DFT (PBE) run on HfMoSi (Pnma), (010) surface, 3.5 Å film finished: work function = 4.00 eV
DFT-LDA run on CoNiGeSi (Pmc21), (010) surface, 11.6 Å film finished: work function = 4.34 eV
AM05 run on K₂RhF₆, thin film exposing the (101̄0) face, thickness ≈ 10 Å, Rb substituted for the outermost K finished: work function = 4.63 eV
r²SCAN+rVV10 run on Bi₂Sb₂SeTe₅, Sn(Sb) in a sheet, substitution level 1/4 (remark: doubtful) finished: work function = 5.07 eV
DFT (PBEsol) run on CaMnSn(100) surface (P4/nmm), 8.9 Å thick film (remark: not the ground state) finished: work function = 3.48 eV
rev-vdW-DF2 run on 1T-TaS₂, two-dimensional (2D) nanosheet, number of layers: 4 finished: work function = 5.30 eV [measured: TaS2 (P-3m1): work function 5.2 eV]
DFT (PBEsol) run on Nb₃V(100) surface (Pmma), 4.8 Å thick film finished: work function = 3.75 eV
r²SCAN+rVV10 run on MoCrSi₂(001) surface (P2₁), 4.7 Å thick film finished: work function = 4.13 eV
DFT-LDA run on VMnB2 (Amm2), (010) surface, 4.5 Å film (remark: doubtful) finished: work function = 4.62 eV
DFT (PBEsol) run on NbSnPtSe6, sheet (remark: doubtful) finished: work function = 4.69 eV
WC run on L21 ScCu₂In(110) surface, 4.5 Å thick film finished: work function = 3.99 eV
DFT (PBE) run on α-ThSi2-type LaSi₂(100) surface, 8.7 Å thick film finished: work function = 3.44 eV
DFT (PBEsol) run on MnFePtGa(110) surface (F4̄3m), 8.5 Å thick film finished: work function = 4.59 eV
DFT (PBEsol) run on TaN, thin film exposing the (112̄0) face, slab thickness of about 7 Å finished: work function = 4.47 eV
r2SCAN meta-GGA run on Ru₂ZnGe(110) surface (P4/mmm), 6.3 Å thick film finished: work function = 4.71 eV
PBEsol+D3 run on zinc blende AlSb(110) surface, 6.6 Å thick film finished: work function = 4.80 eV [measured: work function 4.86 eV ((110) face)]
r²SCAN+SOC run on Th₂Al(101) surface (I4/mcm), 6.7 Å thick film finished: work function = 3.17 eV
DFT (PBE) run on CoTe2, (010) film, about 9 Å thick, with Se for the outermost Te finished: work function = 5.00 eV
DFT (PBEsol) run on HfZrTiSe6, sheet finished: work function = 5.29 eV
DFT (PBEsol) run on Zr₂Ag(001) surface (I4/mmm), 11.9 Å thick film finished: work function = 3.84 eV
DFT (PBEsol) run on L10 FeNi (P4/mmm), (110) surface, 3.5 Å film finished: work function = 4.78 eV
DFT-LDA run on TaW(010) surface (Cmmm), 13.9 Å thick film finished: work function = 5.00 eV
DFT (PBE) run on ZrC, thin film exposing the (001) face, thickness ≈ 9 Å, Ti substituted for the outermost Zr finished: work function = 4.69 eV
r²SCAN+SOC run on W₃GeSi₅(100) surface (Fmm2), 4.6 Å thick film finished: work function = 4.58 eV